First-principles data

Sr₂PbTiO₆ (#123) | PBE | enthalpy of formation -2.3 eV atom⁻¹
Ba₂LaSbO₆ (#12) | HSE06@PBE | computed band gap Eg 5.9 eV
Ta2CrFe3 (Cmcm) | PBE | enthalpy of formation -0.2 eV atom⁻¹
wurtzite CdS, -1.2% uniaxial strain along [0001] | PET-OMAD-S (machine-learned potential) | atomic volume 25 Å3/atom; vs measured: unstrained CdS (P63mc): volume 25.12 Å³/atom (diffraction)
BaSrZr₂O₆ (#25), +2.4% uniaxial strain along [001], other dimensions held | LDA | computed min. direct gap 3.565 eV
Hf₂Nb₅N₇ (#12) | r²SCAN | enthalpy of formation -1.4 eV atom⁻¹
GeC (#156), -4.5% biaxial strain in the (0001) plane, other dimensions held | PBEsol | static εr 10
FePtNi (P3m1), on the lattice of FeCoNi | PBE | average DOS within approximately ±0.2 eV of the Fermi level 0.903 states/eV per atom | mean Fermi speed 3.852 10⁵ m/s | spin polarization near the Fermi level -17.30 % | largest single-site spin moment (m_max) 2.422 Bohr magnetons